When BeZnSeTe (P3m1) is calculated with PET-MAD-S 1.6 (machine-learned potential), the isotropic shear modulus μ (Hill approximation) is 31.04 GPa, the Young's modulus E in the Hill approximation is 78.55 GPa, the stiffness matrix element C11 is 93.55 GPa, the stiffness matrix element C12 is 36.66 GPa, the stiffness matrix element C13 is 28.68 GPa and the stiffness matrix element C33 is 129.9 GPa. When B2 NiAl (Pm-3m) is calculated with CHGNet 0.3.0 (machine-learned potential), the isotropic shear modulus μ (Hill approximation) is 22.52 GPa, the Young's modulus E in the Hill approximation is 64.53 GPa, the stiffness matrix element C11 is 167.7 GPa, the stiffness matrix element C12 is 154.9 GPa, the stiffness matrix element C44 is 48.47 GPa and the Voigt-Reuss-Hill Poisson ratio ν_VRH is 0.432. In the lab, it shows a shear modulus of 70 GPa (single crystal, aggregate average of measured single-crystal constants), a Young's modulus of 190 GPa, a C11 of 199 GPa, a C12 of 143 GPa (B2, single crystal, 298 K), a C44 of 116.8 GPa (single crystal) and a Poisson's ratio of 0.313 (298 K). We ran PET-OMat-S (machine-learned potential) on LiGaTe2 (lithium gallium telluride) (R3m) (lattice parameters set to LiInTe2 values) and found that its isotropic shear modulus μ (Hill approximation) is 8.84 GPa, its Young's modulus E in the Hill approximation is 21.41 GPa, its stiffness matrix element C11 is 32.09 GPa, its stiffness matrix element C12 is 13.65 GPa, its stiffness matrix element C13 is 2.72 GPa and its stiffness matrix element C33 is 17.71 GPa. When TaCuAl10 (R-3) is calculated with PET-OMat-S (machine-learned potential), the isotropic shear modulus μ (Hill approximation) is 32.12 GPa, the Young's modulus E in the Hill approximation is 86.25 GPa, the stiffness matrix element C11 is 130.9 GPa, the stiffness matrix element C12 is 71.25 GPa, the stiffness matrix element C13 is 61.67 GPa and the stiffness matrix element C33 is 176.7 GPa. We ran MACE-MPA-0 (machine-learned potential) on LiCdH2 (P4/mmm) and found that its isotropic shear modulus μ (Hill approximation) is 14.24 GPa, its Young's modulus E in the Hill approximation is 37.68 GPa, its stiffness matrix element C11 is 71.31 GPa, its stiffness matrix element C12 is 44.55 GPa, its stiffness matrix element C13 is 8.66 GPa and its stiffness matrix element C33 is 62.47 GPa. When cubic magnesium silicide is calculated with GGA-PBEsol, the isotropic shear modulus μ (Hill approximation) is 46.16 GPa, the Young's modulus E in the Hill approximation is 108.8 GPa, the stiffness matrix element C11 is 119.0 GPa, the stiffness matrix element C12 is 24.91 GPa, the stiffness matrix element C44 is 45.58 GPa and the Voigt-Reuss-Hill Poisson ratio ν_VRH is 0.178. Experimentally, it has a shear modulus of 47.6 GPa (single crystal, isotropic average of measured single-crystal elastic constants), a Young's modulus of 120 GPa (antifluorite), a C11 of 121 GPa, a C12 of 22 GPa, a C44 of 46.4 GPa (single crystal, 298 K, adiabatic) and a Poisson's ratio of 0.18. When MnCo3 (P-6m2) is calculated with MEAM (force field), the isotropic shear modulus μ (Hill approximation) is 71.25 GPa, the Young's modulus E in the Hill approximation is 189.3 GPa, the stiffness matrix element C11 is 293.3 GPa, the stiffness matrix element C12 is 137.7 GPa, the stiffness matrix element C13 is 124.7 GPa and the stiffness matrix element C33 is 298.2 GPa. We ran PET-OMat-S (machine-learned potential) on CaMn3Te4 (P-3m1) (remark: not the ground state) and found that its isotropic shear modulus μ (Hill approximation) is 20.51 GPa, its Young's modulus E in the Hill approximation is 51.99 GPa, its stiffness matrix element C11 is 69.19 GPa, its stiffness matrix element C12 is 28.06 GPa, its stiffness matrix element C13 is 22.98 GPa and its stiffness matrix element C33 is 53.03 GPa. We ran PET-OMat-S (machine-learned potential) on Ni2CN (P4/mmm) and found that its isotropic shear modulus μ (Hill approximation) is 61.02 GPa, its Young's modulus E in the Hill approximation is 168.9 GPa, its stiffness matrix element C11 is 323.3 GPa, its stiffness matrix element C12 is 217.5 GPa, its stiffness matrix element C13 is 197.3 GPa and its stiffness matrix element C33 is 316.3 GPa. We ran SevenNet-0 (machine-learned potential) on NaLaHf2O6 (P4/mmm) and found that its isotropic shear modulus μ (Hill approximation) is 79.41 GPa, its Young's modulus E in the Hill approximation is 206.2 GPa, its stiffness matrix element C11 is 310.1 GPa, its stiffness matrix element C12 is 75.20 GPa, its stiffness matrix element C13 is 109.0 GPa and its stiffness matrix element C33 is 335.7 GPa. When NiCu2AuSn2 (I4mm) is calculated with PET-OMat-S (machine-learned potential), the isotropic shear modulus μ (Hill approximation) is 33.39 GPa, the Young's modulus E in the Hill approximation is 90.23 GPa, the stiffness matrix element C11 is 128.0 GPa, the stiffness matrix element C12 is 79.99 GPa, the stiffness matrix element C13 is 91.71 GPa and the stiffness matrix element C33 is 127.5 GPa. When Cd2ZnSe3 (P3m1) is calculated with Stillinger-Weber (force field), the isotropic shear modulus μ (Hill approximation) is 30.11 GPa, the Young's modulus E in the Hill approximation is 77.00 GPa, the stiffness matrix element C11 is 107.9 GPa, the stiffness matrix element C12 is 39.79 GPa, the stiffness matrix element C13 is 32.85 GPa and the stiffness matrix element C33 is 96.34 GPa. We ran MACE-MPA-0 (machine-learned potential) on YSc2In2N5 (R-3m) and found that its isotropic shear modulus μ (Hill approximation) is 93.79 GPa, its Young's modulus E in the Hill approximation is 235.0 GPa, its stiffness matrix element C11 is 335.6 GPa, its stiffness matrix element C12 is 107.9 GPa, its stiffness matrix element C13 is 81.29 GPa and its stiffness matrix element C33 is 239.5 GPa. When CsNaPb2Br6 (P4/mmm) is calculated with PET-OMat-S+D3(BJ) (machine-learned potential), the isotropic shear modulus μ (Hill approximation) is 8.54 GPa, the Young's modulus E in the Hill approximation is 22.32 GPa, the stiffness matrix element C11 is 45.72 GPa, the stiffness matrix element C12 is 7.18 GPa, the stiffness matrix element C13 is 5.50 GPa and the stiffness matrix element C33 is 44.71 GPa. When W2MoO9 (Cmmm) is calculated with GGA-PBE, the isotropic shear modulus μ (Hill approximation) is 109.1 GPa, the Young's modulus E in the Hill approximation is 270.0 GPa, the Voigt-Reuss-Hill Poisson ratio ν_VRH is 0.237, the aggregate compressional wave velocity VP is 7.601 km/s and the polycrystalline shear wave velocity is 4.463 km/s. We ran GGA-PBE on YIn2N3 (P-3m1) and found that its isotropic shear modulus μ (Hill approximation) is 84.39 GPa, its Young's modulus E in the Hill approximation is 214.5 GPa, its stiffness matrix element C11 is 298.6 GPa, its stiffness matrix element C12 is 97.15 GPa and its stiffness matrix element C13 is 80.47 GPa. When Th2Pd (I4/mcm) is calculated with MACE-MPA-0 (machine-learned potential), the isotropic shear modulus μ (Hill approximation) is 25.83 GPa, the Young's modulus E in the Hill approximation is 70.05 GPa, the stiffness matrix element C11 is 114.3 GPa, the stiffness matrix element C12 is 76.80 GPa, the stiffness matrix element C13 is 59.49 GPa and the stiffness matrix element C33 is 111.8 GPa. When Mg4TeSeS2 (Cm) is calculated with revPBE, the isotropic shear modulus μ (Hill approximation) is 15.36 GPa, the Young's modulus E in the Hill approximation is 41.03 GPa, the Voigt-Reuss-Hill Poisson ratio ν_VRH is 0.336, the aggregate compressional wave velocity VP is 4.754 km/s and the polycrystalline shear wave velocity is 2.364 km/s. We ran PET-MAD-S 1.6 (machine-learned potential) on SiGe (P63/mmc) and found that its isotropic shear modulus μ (Hill approximation) is 32.68 GPa, its Young's modulus E in the Hill approximation is 86.79 GPa, its total-energy difference E − E_Cm is 491.5 meV atom⁻¹, its Voigt-Reuss-Hill Poisson ratio ν_VRH is 0.328, its aggregate compressional wave velocity VP is 5.204 km/s and its polycrystalline shear wave velocity is 2.633 km/s. When In3NPAs (P3m1) is calculated with PET-OMAD-S (machine-learned potential), the isotropic shear modulus μ (Hill approximation) is 27.57 GPa, the Young's modulus E in the Hill approximation is 73.27 GPa, the stiffness matrix element C11 is 108.6 GPa, the stiffness matrix element C12 is 49.57 GPa, the stiffness matrix element C13 is 47.40 GPa and the stiffness matrix element C33 is 139.6 GPa. When CdSnO3 (R32) is calculated with GGA-PBEsol, the isotropic shear modulus μ (Hill approximation) is 48.87 GPa, the Young's modulus E in the Hill approximation is 132.5 GPa, the stiffness matrix element C11 is 242.6 GPa, the stiffness matrix element C12 is 150.2 GPa and the stiffness matrix element C13 is 101.8 GPa. When Fe2Ni (Fm-3m) is calculated with MACE-MPA-0 (machine-learned potential), the isotropic shear modulus μ (Hill approximation) is 15.91 GPa, the Young's modulus E in the Hill approximation is 45.69 GPa, the stiffness matrix element C11 is 148.6 GPa, the stiffness matrix element C12 is 104.0 GPa, the stiffness matrix element C44 is 12.66 GPa and the Voigt-Reuss-Hill Poisson ratio ν_VRH is 0.436. When ZnHgSeTe (P3m1) is calculated with Stillinger-Weber (force field), the isotropic shear modulus μ (Hill approximation) is 19.09 GPa, the Young's modulus E in the Hill approximation is 51.36 GPa, the stiffness matrix element C11 is 75.92 GPa, the stiffness matrix element C12 is 42.68 GPa, the stiffness matrix element C13 is 42.45 GPa and the stiffness matrix element C33 is 94.35 GPa. When SnGe9Si6 (P3m1) is calculated with GFN1-xTB (tight binding), the isotropic shear modulus μ (Hill approximation) is 31.40 GPa, the Young's modulus E in the Hill approximation is 82.33 GPa, the stiffness matrix element C11 is 115.6 GPa, the stiffness matrix element C12 is 58.32 GPa, the stiffness matrix element C13 is 41.44 GPa and the stiffness matrix element C33 is 140.3 GPa.